LiWH$_4$ (space group #141) was studied in r²SCAN, where its cell volume per atom equals 6.8 Å3/atom. CeNiSn (space group #216) was studied in r²SCAN, where its cell volume per atom equals 22.3 Å3/atom. Measurements on CeNiSn (Pnma) find a volume of 21.77 Å³/atom (diffraction). Within vdW-DF3-opt2, CaF (space group #129) is found to have a cell volume per atom of 21.2 Å3/atom. HgPb$_5$Bi$_2$ (space group #139) was studied in r2SCAN+rVV10, where its cell volume per atom equals 30.1 Å3/atom. BeP$_2$N$_4$ (space group #82) was studied in HSE, where its cell volume per atom equals 9.1 Å3/atom. Na$_4$LiIO$_6$ (space group #12) was studied in r²SCAN, where its cell volume per atom equals 11.7 Å3/atom. HfVP (space group I4/mmm) was studied in GGA-PBEsol, where its cell volume per atom equals 14.7 Å3/atom. CuScTe2 (space group R3m) was studied in HSE, where its cell volume per atom equals 26.6 Å3/atom. NaTl$_4$ (space group #164) was studied in r²SCAN, where its cell volume per atom equals 29.4 Å3/atom. Within r2SCAN+rVV10, KSc(SO$_4$)$_2$ (space group #147) is found to have a cell volume per atom of 13.7 Å3/atom. Within r²SCAN, LiZr$_3$Fe$_8$ (space group #115) is found to have a cell volume per atom of 14.4 Å3/atom. WTc$_2$Sn (space group #225) was studied in r²SCAN, where its cell volume per atom equals 15.8 Å3/atom. Within r2SCAN+rVV10, NaMgAs (space group #129) is found to have a cell volume per atom of 22.6 Å3/atom. In experiments on it, the volume is 23.18 Å³/atom (diffraction). Within GGA-PBEsol, ordered Ba$_{0.5}$Ca$_{0.5}$B$_4$O$_7$ (space group #6) is found to have a cell volume per atom of 8.5 Å3/atom. CrO$_3$ (space group #152) was studied in r2SCAN+rVV10, where its cell volume per atom equals 13.7 Å3/atom. Experiment gives CrO3 (Ama2) a volume of 14.71 Å³/atom (diffraction). Within r²SCAN, Li$_2$InSi (space group #216) is found to have a cell volume per atom of 18.1 Å3/atom. BaIr$_2$As$_2$ (space group #139) was studied in r²SCAN, where its cell volume per atom equals 21.5 Å3/atom. Within r²SCAN, ThGeTeO7 (space group R3m) (no spin) is found to have a cell volume per atom of 24.1 Å3/atom. Within r²SCAN, NbRuB (space group #189) is found to have a cell volume per atom of 12.2 Å3/atom. Within r2SCAN+rVV10, SrIrAs (space group P213) is found to have a cell volume per atom of 23.1 Å3/atom. Li$_3$LaSbAs (space group #10) was studied in r²SCAN, where its cell volume per atom equals 21.2 Å3/atom. Within HSE, PdMoO$_4$ (space group #84) is found to have a cell volume per atom of 24.9 Å3/atom. Within r2SCAN+rVV10, rock-salt CsCl (space group #225) is found to have a cell volume per atom of 41.5 Å3/atom. In the lab, CsCl (Fm-3m) shows a volume of 43.24 Å³/atom (diffraction). Within r2SCAN+rVV10, RbH (space group Cmcm) is found to have a cell volume per atom of 23.9 Å3/atom. Experimentally, RbH (Fm-3m) has a volume of 27.50 Å³/atom (diffraction).